1. V3WFe8Ga4 [Pm-3m]: DFT (r2SCAN) volume 12.3 Å³/atom
2. Sr4NiO5 [R-3m]: r2SCAN+U volume 15.2 Å³/atom
3. MgCo4NiSi2 [P4/mmm]: DFT-PBEsol volume 10.7 Å³/atom
4. PrEuTiO4 [P4/nmm]: r2SCAN+U volume 18.2 Å³/atom
5. LaCo2Ni3 [Pmma]: DFT (r2SCAN) volume 14.4 Å³/atom
6. K4Cu4OCl10 [C2/c]: r2SCAN+U volume 24.9 Å³/atom [experiment: volume = 25.00 Å³/atom (diffraction)]
7. BiSnCl5 [P21/c]: r2SCAN+rVV10 volume 26.2 Å³/atom
8. Hf3N [P2/m]: DFT (r2SCAN) volume 17.0 Å³/atom